DFT results

At the the Hubbard-I limit (on PBEsol, with multiplets scaled to measurement) level, La13Sm3Mg4Cu4 [R3m] shows a Ln valence from DFT+Hubbard-I of 3.
According to the Hubbard-I limit (on PBEsol, with multiplets scaled to measurement), Cs2EuAlO4 [I-4] has a Ln valence from DFT+Hubbard-I of 3 and a valence-band-to-4f charge-transfer energy of 3.2 eV.